Computed values

| Formula | Symmetry | System | Theory | Remark | Result | lab value |
|---|---|---|---|---|---|---|
| CdZrCSe | #156 | - | PET-OMAD-S+D3(BJ) (machine-learned potential) | - | G_VRH 15.61 GPa; Young's modulus E in the Hill approximation 42.74 GPa; elastic modulus C11 75.71 GPa; elastic modulus C12 42.31 GPa; elastic modulus C13 41.01 GPa; elastic modulus C33 90.16 GPa | - |
| NbW | #221 | - | PET-OMat-S (machine-learned potential) | - | G_VRH 56.06 GPa; Young's modulus E in the Hill approximation 155.4 GPa; elastic modulus C11 334.1 GPa; elastic modulus C12 172.7 GPa; elastic modulus C44 43.76 GPa; Hill-averaged Poisson ratio 0.386 | - |
| InN | #194 | - | GGA-PBEsol | - | G_VRH 42.13 GPa; Young's modulus E in the Hill approximation 116.7 GPa; relative energy vs. the wurtzite polymorph 339.9 meV per atom; Hill-averaged Poisson ratio 0.385 | - |
| In2GeSiO7 | #8 | - | MACE-MPA-0 (machine-learned potential) | - | G_VRH 51.87 GPa; Young's modulus E in the Hill approximation 137.2 GPa; Hill-averaged Poisson ratio 0.323; polycrystalline longitudinal sound velocity 6.202 km s⁻¹; transverse elastic wave velocity in the polycrystal 3.171 km s⁻¹; Debye characteristic temperature from elastic data 450.5 K | - |
| Co3Ag | #47 | - | EAM (force field) | - | G_VRH 42.93 GPa; Young's modulus E in the Hill approximation 117.7 GPa; Hill-averaged Poisson ratio 0.370; polycrystalline longitudinal sound velocity 4.765 km s⁻¹; transverse elastic wave velocity in the polycrystal 2.161 km s⁻¹; Debye characteristic temperature from elastic data 309.6 K | - |
| HfNb3O8 | #12 | - | PET-OMat-S (machine-learned potential) | - | G_VRH 82.52 GPa; Young's modulus E in the Hill approximation 218.9 GPa; Hill-averaged Poisson ratio 0.326; polycrystalline longitudinal sound velocity 7.018 km s⁻¹; transverse elastic wave velocity in the polycrystal 3.563 km s⁻¹; Debye characteristic temperature from elastic data 512.9 K | - |
| Si | - | - | LDA | - | G_VRH 65.84 GPa; Young's modulus E in the Hill approximation 161.0 GPa; elastic modulus C11 164.0 GPa; elastic modulus C12 63.12 GPa; elastic modulus C44 78.71 GPa | shear modulus = 68.1 GPa (treated as isotropic solid), Young's modulus = 165 GPa (single crystal, whisker), C11 = 165 GPa (cubic, single crystal, 298 K), C12 = 65 GPa (cubic, single crystal), C44 = 79.62 GPa (single crystal, 300 K) |
| Ga3NAs2 | #119 | constrained to the Al3NAs2 lattice | r²SCAN | - | G_VRH 49.03 GPa; Young's modulus E in the Hill approximation 128.7 GPa; elastic modulus C11 206.1 GPa; elastic modulus C12 55.62 GPa; elastic modulus C13 86.66 GPa; elastic modulus C33 159.5 GPa | - |
| In2AlSbAs2 | #44 | constrained to the In2GaSbAs2 lattice | GGA-PBEsol | - | G_VRH 27.72 GPa; Young's modulus E in the Hill approximation 71.41 GPa; Hill-averaged Poisson ratio 0.288; polycrystalline longitudinal sound velocity 4.244 km s⁻¹; transverse elastic wave velocity in the polycrystal 2.316 km s⁻¹; Debye characteristic temperature from elastic data 252.4 K | - |
| B2 CoTi | Pm-3m | - | EAM (force field) | - | G_VRH 29.99 GPa; Young's modulus E in the Hill approximation 83.49 GPa; elastic modulus C11 132.6 GPa; elastic modulus C12 127.3 GPa; elastic modulus C44 87.65 GPa; Hill-averaged Poisson ratio 0.392 | shear modulus = 54 GPa, Young's modulus = 143 GPa, C11 = 203 GPa (rectangular parallelepiped resonance), C12 = 129 GPa (rectangular parallelepiped resonance), C44 = 68 GPa (rectangular parallelepiped resonance) |
| cubic SnTe | - | - | AM05 | - | G_VRH 29.90 GPa; Young's modulus E in the Hill approximation 73.54 GPa; elastic modulus C11 131.9 GPa; elastic modulus C12 2.09 GPa; elastic modulus C44 16.73 GPa; Hill-averaged Poisson ratio 0.230 | shear modulus = 19.7 GPa (ultrasonic pulse echo), Young's modulus = 51.2 GPa (ultrasonic pulse echo), C11 = 112.5 GPa (298 K), C12 = 2.1 GPa (cubic, 293 K), C44 = 9.7 GPa (single crystal), Poisson's ratio = 0.3 (ultrasonic pulse echo) |
| AgCuPdAl | #216 | - | PET-MAD-S 1.6 (machine-learned potential) | - | G_VRH 27.77 GPa; Young's modulus E in the Hill approximation 77.86 GPa; elastic modulus C11 135.3 GPa; elastic modulus C12 130.5 GPa; elastic modulus C44 81.49 GPa; Hill-averaged Poisson ratio 0.402 | - |
| LiF | Fm-3m | - | GGA-PBEsol | - | G_VRH 53.85 GPa; Young's modulus E in the Hill approximation 130.2 GPa; elastic modulus C11 132.9 GPa; elastic modulus C12 45.44 GPa; elastic modulus C44 61.88 GPa | shear modulus = 45 GPa, Young's modulus = 110 GPa, C11 = 111 GPa (rock-salt, single crystal, 293 K), C12 = 44.3 GPa, C44 = 62.8 GPa (single crystal, 300 K, adiabatic) |
| Nb2TiHfO8 | #47 | - | PET-OMat-S (machine-learned potential) | - | G_VRH 79.87 GPa; Young's modulus E in the Hill approximation 212.8 GPa | - |
| Cs2PbSnCl6 | #83 | - | PET-OMat-S+D3(BJ) (machine-learned potential) | - | G_VRH 8.72 GPa; Young's modulus E in the Hill approximation 23.21 GPa; elastic modulus C11 28.53 GPa; elastic modulus C12 18.33 GPa; elastic modulus C13 15.81 GPa; elastic modulus C33 54.19 GPa | - |
| Hf3Mn | #123 | - | PET-OMat-S (machine-learned potential) | - | G_VRH 40.02 GPa; Young's modulus E in the Hill approximation 107.4 GPa; Hill-averaged Poisson ratio 0.342; polycrystalline longitudinal sound velocity 3.590 km s⁻¹; transverse elastic wave velocity in the polycrystal 1.760 km s⁻¹; Debye characteristic temperature from elastic data 220.6 K | - |
| WTaCo6 | #187 | - | MACE-MPA-0 (machine-learned potential) | - | G_VRH 110.0 GPa; Young's modulus E in the Hill approximation 286.8 GPa; elastic modulus C11 407.0 GPa; elastic modulus C12 170.5 GPa; elastic modulus C13 151.5 GPa; elastic modulus C33 437.6 GPa | - |
| FeCoNi2 | #166 | - | EAM (force field) | - | G_VRH 62.62 GPa; Young's modulus E in the Hill approximation 166.1 GPa; elastic modulus C11 283.6 GPa; elastic modulus C12 115.3 GPa; elastic modulus C13 83.49 GPa; elastic modulus C33 305.0 GPa | - |
| InBAsSb | #156 | - | PET-MAD-S 1.6 (machine-learned potential) | - | G_VRH 39.37 GPa; Young's modulus E in the Hill approximation 98.67 GPa; elastic modulus C11 116.8 GPa; elastic modulus C12 34.74 GPa; elastic modulus C13 31.69 GPa; elastic modulus C33 178.3 GPa | - |
| Ir2GeSi | #11 | - | PET-OMat-S (machine-learned potential) | - | G_VRH 75.36 GPa; Young's modulus E in the Hill approximation 199.6 GPa; Hill-averaged Poisson ratio 0.325; polycrystalline longitudinal sound velocity 4.697 km s⁻¹; transverse elastic wave velocity in the polycrystal 2.394 km s⁻¹; Debye characteristic temperature from elastic data 321.6 K | - |
| C54 RuAl2 | - | - | r²SCAN | - | G_VRH 115.1 GPa; Young's modulus E in the Hill approximation 285.6 GPa; Hill-averaged Poisson ratio 0.241; polycrystalline longitudinal sound velocity 7.350 km s⁻¹; transverse elastic wave velocity in the polycrystal 4.293 km s⁻¹ | - |
| Mg3Zn2O5 | #166 | - | rigid-ion Morse (force field) | - | G_VRH 105.4 GPa; Young's modulus E in the Hill approximation 263.9 GPa; elastic modulus C11 320.5 GPa; elastic modulus C12 107.7 GPa; elastic modulus C13 101.9 GPa; elastic modulus C33 326.5 GPa | - |
| ScTl2GaSe4 | P2/m | - | PET-OMat-S (machine-learned potential) | - | G_VRH 18.61 GPa; Young's modulus E in the Hill approximation 48.69 GPa | - |
| In3GaSb4 | #215 | - | LDA | doubtful | G_VRH 18.07 GPa; Young's modulus E in the Hill approximation 48.23 GPa; elastic modulus C11 67.42 GPa; elastic modulus C12 39.16 GPa; elastic modulus C44 21.30 GPa; Hill-averaged Poisson ratio 0.335 | - |